When Nb2S7SeW2 (Pm) ([100] axis strained uniaxially by -1.2%) is calculated with GFN1-xTB (tight binding) (remark: doubtful: this method may have relaxed the cell to another structure than the given one), the cell volume per atom is 17 Å^3/atom.
We ran DFT (PBE) on CGeSn2 (R3m) (biaxially strained by +2.25% in the (0001) plane) and found that its N(E) within ~0.2 eV of E_F is 0.164 states/eV per atom and its average electron speed at the Fermi level is 4.152 10⁵ m/s.
When K4AsF (R-3m) is calculated with PET-MAD-S 1.6 (machine-learned potential), the G_Hill is 6.68 GPa, the polycrystalline Young's modulus (Hill) is 17.94 GPa, the elastic modulus C11 is 25.15 GPa, the elastic modulus C12 is 17.35 GPa, the elastic modulus C13 is 11.70 GPa and the elastic modulus C33 is 40.94 GPa.
When CuAu-ordered Ga0.5Al0.5N (P-4m2) (biaxially strained by +3% in the (110) plane) is calculated with DFT (PBEsol), the cell volume per atom is 11 Å^3/atom.
We ran DFT (r2SCAN) on CGe4PbSi4 (Imm2) ((001) biaxial strain, ε_∥ = +3%, ε_⊥ = 0) and found that its computed electronic band gap is 0.0 eV.
When ordered Hg0.5Zn0.5S (P3m1) is calculated with Stillinger-Weber (force field), the lowest Γ-point phonon frequency excluding acoustic modes (imaginary reported as negative) is 30.72 cm-1.
We ran Stillinger-Weber (force field) on Hg6S2SeTe3 (Cm) (biaxially strained by -1% in the (001) plane) and found that its strain energy is 1.234 meV atom⁻¹ and its mean in-plane stress σ_∥ (positive = tensile) is -0.656 GPa.
We ran PET-OMat-S (machine-learned potential) on tetragonal Si2W (I4/mmm) ([001] axis strained uniaxially by +2%) (remark: without LO-TO splitting) and found that its maximum zone-center phonon frequency (no LO-TO splitting) is 408 cm-1. Measurements on Si2W (I4/mmm) find a highest zone-centre phonon of 450 cm⁻¹ (film, Raman scattering).
When CaLaO6Ru2 (Fm-3m) is calculated with SevenNet-l3i5 (machine-learned potential) (remark: without LO-TO splitting), the maximum zone-center phonon frequency (no LO-TO splitting) is 666 cm-1.
We ran GFN1-xTB (tight binding) on Pb6Se7Sn (I4/mmm) and found that its compression modulus is 96 GPa.
When antifluorite Be2C (+3% [110] uniaxial strain, lateral dimensions fixed) is calculated with GW (G₀W₀@PBE), the computed E_g (direct) is 4.899 eV.
We ran MS2 on GaIn3O6 (R3) and found that its computed electronic band gap is 1.6 eV.
We ran MACE-MPA-0 (machine-learned potential) on AsCu2Mn2Sb (P4mm) (remark: not the ground state) and found that its E_f is 0.0 eV per atom.
When C2HfMo2Nb (P3m1) is calculated with WC, the cell volume per atom is 13 Å^3/atom.
When SiC (Cm) is calculated with DFT (PBE), the E_f is 0.5 eV per atom. When SiC (cubic, beta, F-43m) is measured, the formation enthalpy is -65.3 kJ/mol (298.15 K).
When GaIn2S3Se (P3m1) (+4.5% [11-20] uniaxial strain, lateral dimensions fixed) is calculated with r2SCAN+D3(BJ), the average distance from each atom to its closest neighbor is 2.471 angstrom, the smallest first-neighbour distance of sulfur is 2.324 angstrom and the longest S bond length in the first coordination shell is 2.750 angstrom.